formula  space group  system  experiment  method  remark  result
ordered Hf0.5Zr0.5Au2  C2/m, No. 12  (100) surface plane, 17.4 Å thick  -  DFT (PBE)  -  vacuum work function 4.67 eV
Nb5Hf3N8  Amm2, No. 38  -  -  DFT (PBEsol)  -  N(E) within ~0.4 eV of E_F 0.312 states/eV per atom
wurtzite AlSb  P63mc, No. 186  (11-20) surface plane, 13.1 Å thick  AlSb (zincblende, F-43m): electron affinity 3.65 eV  RPBE  -  E_vac − E_CBM 3.72 eV
WSSe  P-6m2  Bi substituting for Se, 1 in 8  -  MACE-MPA-0 (machine-learned potential)  doubtful: it includes the strain energy of another functional's geometry  substitution energy E_sub 1.69 eV
ordered Cd0.5Hg0.5S0.5Te0.5  R3m, No. 160  substitutional Al on the Cd site (Al_Cd), site fraction 1/7  -  PBEsol+D3(BJ)+U  -  calculated HOMO-LUMO gap 0.000 eV
CuGaIBr3  Cm  -  -  vdW-DF-cx  -  enthalpy of formation -0.81 eV atom⁻¹
Sc6InAlC2  P4/mmm  Ti substituting for Sc (site 3 of 3), 1 in 18  -  DFT (PBEsol)  -  unit-cell parameter a 4.480 Å; unit-cell parameter c 8.891 Å; mean dopant–neighbour distance over the 2 closest atoms 2.123 Å; relative change in volume per atom -1.317 %
ZrN  P63/mmc, No. 194  (10-10) surface plane, 8.2 Å thick  -  DFT (r2SCAN)  -  N(E) within ~0.2 eV of E_F 0.357 states/eV per atom
RbMnSb  P4/nmm  neutral Sb vacancy, under -1.5% of biaxial strain in the (001) plane (on the ordered crystal's own axes), 24-atom cell, from the pure elements  -  DFT (PBE)  doubtful: it includes the strain energy of another functional's geometry  formation energy E_f 3.36 eV
NiZrP2  P4/nmm  (100) surface, 3.6 Å film  -  DFT (PBE)  -  vacuum work function 4.49 eV
ordered In0.5Ga0.5As0.25Sb0.75  P1, No. 1  neutral vacancy on the Sb sublattice (V_Sb) (site 3 of 3), calculated in a cell of 32 atoms  -  DFT (r2SCAN)  -  average outward breathing displacement of the defect's nearest neighbours -0.328 Å; maximum atomic displacement in the host lattice 1.121 Å
rock-salt SnTe  Fm-3m  -  volume 31.45 Å³/atom (diffraction)  DFT (PBE)  -  average volume per atom 32.9 A^3/atom
TaScBa2O6  P4/mmm, No. 123  -  -  DFT (PBEsol)  -  unit-cell parameter a 4.081 Å; unit-cell parameter c 8.270 Å
MoTiSe4  P-6m2, No. 187  -  -  GFN1-xTB (tight binding)  doubtful: it relaxed to a cell whose proportions differ from the given one's by over 8%  N(E) within ~0.4 eV of E_F 0.632 states/eV per atom
Ag2Cu2ZnCd  Imm2  -  -  DFT (PBEsol)  -  N(E) within ~0.4 eV of E_F 0.343 states/eV per atom; energy of mixing ΔE_mix (reference states: AgCuCd and AgCuZn, both in space group Imma) 0.977 meV atom⁻¹
ordered Ga0.75Al0.25As0.5Sb0.5  P3m1, No. 156  (11-20) surface plane, 6.3 Å thick  -  SevenNet-0+D3(BJ) (machine-learned potential)  -  surface energy γ 0.61 J m-2